Calculated properties

| compound | space group | case | theory | remark | ΔE_f [eV per atom] | experiment |
|---|---|---|---|---|---|---|
| W4TeSe7 | - | sheet | DFT (PBEsol) | - | -0.51 | - |
| In2O3 | #12 | - | vdW-DF2 | doubtful: it includes the strain energy of another functional's geometry | -1.52 | In2O3 (Ia-3): formation enthalpy = -925.8 kJ/mol (298 K, Kubaschewski thermochemical tables) |